DFT-PBE run on trigonal Y2O2S finished: calculated band gap = 2.98 eV [experiment: band gap = 4.8 eV]